Simulation summary

At the r2SCAN level, the (10-11) surface of Fe4Co3Ge (R-3m) shows a surface energy of 1.8 J/m2.
According to Boltzmann equation in r²SCAN+rVV10, rock-salt CaTe (Fm-3m) has a share of the lattice thermal conductivity that is tunnelling between modes at 300 K by the Boltzmann equation in r2SCAN of 0.46 %, a ratio of the best direction's lattice thermal conductivity to the worst's at 300 K by the Boltzmann equation in r2SCAN of 1.00, a lattice thermal conductivity in its worst direction at 300 K by the Boltzmann equation in r2SCAN of 11.62 W/(m K), a mean width of the phonons, as a share of their frequency, at 300 K by the Boltzmann equation in r2SCAN of 1.23 % and a mean lattice thermal conductivity in r2SCAN with dispersion forces at 300 K of 11.62 W/(m K).
At the HSE06, on the structure from r²SCAN+rVV10 level, HfO$_2$ (Pbcn) shows an electronic permittivity in HSE06 of 4.13. Experiment gives HfO2 (phase not stated) an electronic permittivity of 4 (from refractive index squared).
According to r2SCAN, As$_4$HgMgSi$_2$ (102) (I-4) has a surface energy of 0.7 J/m2.
At the r2SCAN level, O$_6$RuY$_2$ (011) (P2$_1$/c) shows a surface energy of 0.8 J/m2.
According to Meep, on r²SCAN with the gap of HSE06, Au$_2$BaO$_4$ (I4$_1$/a) (gap: HSE06, wavelength: 2000, pitch: 900, height: 1000) has an efficiency of a flat lens's zone at 2000 nm of 45 %.
At the Boltzmann equation in r²SCAN+rVV10 level, ordered InSe$_{0.75}$S$_{0.25}$ (Cm) (temperature: 300) shows a mean lattice thermal conductivity at 300 K by the Boltzmann equation in r2SCAN of 7.08 W/(m K), a lattice thermal conductivity in its worst direction at 300 K by the Boltzmann equation in r2SCAN of 1.47 W/(m K), a ratio of the best direction's lattice thermal conductivity to the worst's at 300 K by the Boltzmann equation in r2SCAN of 7.14, a mean width of the phonons, as a share of their frequency, at 300 K by the Boltzmann equation in r2SCAN of 0.88 % and a share of the lattice thermal conductivity that is tunnelling between modes at 300 K by the Boltzmann equation in r2SCAN of 0.65 %.
At the r²SCAN, from the optical spectrum level, As$_4$CaRh$_6$ (P-6m2) shows a plasma energy of the free electrons of 2.97 eV.
At the r2SCAN level, Ce$_7$La$_4$O$_{20}$ (P-1) shows a computed band gap of 2.2 eV.
According to r2SCAN, high cristobalite (O$_2$Si) has a computed least direct gap of 6.05 eV. When O2Si (P42/mnm) is measured, the optical gap is 8.75 eV (single crystal, 290 K, optical absorption threshold).
At the r2SCAN level, double perovskite Ca$_2$InO$_6$Ta shows a formation energy of -3.0 eV/atom.
According to r2SCAN, B$_4$O$_{11}$Sc$_2$Sr$_2$ (P-1) has a formation energy of -3.2 eV/atom.
At the r2SCAN level, Nb$_4$O$_{15}$Ra$_5$ (P-3m1) shows a density of 7.97 g/cm³, an energy above competing phases of -25 meV/atom and a cohesive energy of 6.28 eV/atom.
At the r2SCAN level, tetragonal Ta (P4$_2$/mnm) shows a plasma energy in r2SCAN of 1.86 eV, a resistivity at 300 K of a square wire 8 nm wide in r2SCAN of 194.2 μΩ cm, a phonon-limited resistivity at 77 K by Ziman's formula in r2SCAN of 37.74 μΩ cm, a Drude lifetime of the electrons at 300 K in r2SCAN of 7.1 fs, a rise of the phonon-limited resistivity with temperature at 300 K in r2SCAN of 0.349 % per K and a ratio of the highest to the lowest resistivity by direction of 1.30. As measured, Ta (Im-3m) has a plasma energy of 6.2 eV.
According to r2SCAN, C$_3$Ti$_5$V (10-2) (C2/m) has a surface energy of 2.1 J/m2.
At the HSE06 with spin-orbit coupling where it matters, at 300 K level, betaII-Li$_3$O$_4$V (carriers: both) shows a density-of-states mass of the electrons in HSE06 of 21.23 mₑ and a density-of-states mass of the holes in HSE06 of 5.43 mₑ.